* AsSbSeTe₂ [R3m]: MACE-MPA-0+D3(BJ) (machine-learned potential) formation enthalpy -0.13 eV atom⁻¹
* Ge₂Si₉C [P3m1], +0.8% (0001) biaxial strain: GFN1-xTB (tight binding) atomic volume 21.0 Å³ per atom
* AlGa3N2Sb2 [Cm]: DFT (PBEsol) atomic volume 18.0 Å³ per atom
* marcasite FeS₂, biaxially strained by +2% in the (001) plane, cell otherwise fixed: DFT-LDA (remark: doubtful) static dielectric constant ε_0 29.2 [experimental value: unstrained FeS2 (Pa-3): static permittivity 24.11]
* Cu₂Al₃ [Immm]: DFT (PBEsol) atomic volume 13.8 Å³ per atom
* Al₂GaP₃ [Cm]: HSE06 hybrid DFT (remark: doubtful: it includes the strain energy of another functional's geometry) configurational energy (Imm2 ordering taken as zero) -0.181 meV per atom
* KLiTe [P4/nmm], -1% biaxial strain in the (001) plane: DFT (PBEsol) (remark: without LO-TO splitting) highest optical phonon frequency at Γ 354 cm-1
* Cd₃In [Immm]: DFT (PBEsol) lattice parameter along the a axis 2.926 Å, unit-cell edge length b 5.547 Å, c-axis length 11.12 Å, ρ 8.319 g/cm³, mean NN distance 2.926 Å, shortest center-to-vertex distance in the In coordination polyhedron 2.926 Å
* BiScO3 [R3c], -0.5% biaxial strain in the (0001) plane: DFT (PBEsol) atomic volume 13.4 Å³ per atom [experimental value: unstrained BiScO3 (C2): volume 13.73 Å³/atom (diffraction)]
* Rb6AuCuO2 [P-6m2], +3.6% biaxial strain in the (0001) plane: PBE0 calculated band-gap energy 2.60 eV
* ordered Mg₀.₅Zn₀.₅O [Pmc2₁], ε_[100] = +2%, uniaxial: PBE0@PBE calculated band-gap energy 4.56 eV [experimental value: Mg0.5Zn0.5O (alloy, P63mc): band gap 4.5 eV (film)]
* Mn₂RuCo [Pmmm], with the lattice vectors of Mn₂FeCo: r2SCAN meta-GGA electronic density of states near the Fermi level (within about 0.2 eV) 0.932 states/eV per atom, mean Fermi velocity ⟨v_F⟩ 3.203 10⁵ m/s, spin polarization near the Fermi level 50.56 %, largest single-site spin moment (m_max) 2.623 μ_B
* ordered AlTa₀.₅Nb₀.₅O₄ [Pnc2]: DFT (PBEsol) calculated direct gap E_g,dir 3.028 eV
* NaYIr₅Cu₅ [Cmm2]: DFT (PBE) calculated band-gap energy 0.00 eV
* ordered BeSe₀.₇₅S₀.₂₅ [P4̄3m], -1% (111) biaxial strain: GFN1-xTB (tight binding) lowest zone-center optical phonon frequency (negative if imaginary) 167.3 cm-1
* rh-In₂O₃, biaxially strained by +2% in the (112̄0) plane, cell otherwise fixed: PBE+D3(BJ) energy difference ΔE with respect to the unstrained lattice 10.45 meV per atom, average in-plane stress (tensile positive) 6.043 GPa
* NaCl-type GaN: DFT (PBEsol) calculated direct gap E_g,dir 2.819 eV [experimental value: GaN (wurtzite, P63mc): band gap 3.4 eV (optical)]
* ordered Hf₀.₅Zr₀.₅O₂ [P4̄m2], ε_[001] = -0.5%, uniaxial: DFT (PBE) mean ε_trans 0.049 %
* ordered Mg₀.₇₅Zn₀.₂₅F₂ [Imm2]: DFT (PBE) configurational energy (Cmmm ordering taken as zero) -0.107 meV per atom
* 6H-SiC [P63mc], +4.5% biaxial strain in the (0001) plane, other dimensions held: GFN1-xTB (tight binding) electron band mass 0.63 m₀ [experimental value: unstrained SiC (6H, P63mc): electron mass 0.61 m_e]
* CoAuInBi [Pmn21], +4.5% shear strain between [001] and [010]: DFT-LDA electronic density of states near the Fermi level (within about 0.2 eV) 0.629 states/eV per atom
* Ir₂NiCu₃ [P3̄m1]: DFT (PBE) ρ 13.56 g/cm³, mean NN distance 2.574 Å, lattice parameter along the a axis 2.663 Å, c-axis length 12.64 Å, ⟨d_NN⟩ (Ir site, 12-fold coordination) 2.649 Å
* Ge₂ZrNbO₆ [Pmm2], at p = 3 GPa: DFT (PBEsol) electronic density of states near the Fermi level (within about 0.2 eV) 0.225 states/eV per atom
* TiSiO₄ [P2], -3.6% [010] uniaxial strain, lateral dimensions fixed: SCAN calculated band-gap energy 4.12 eV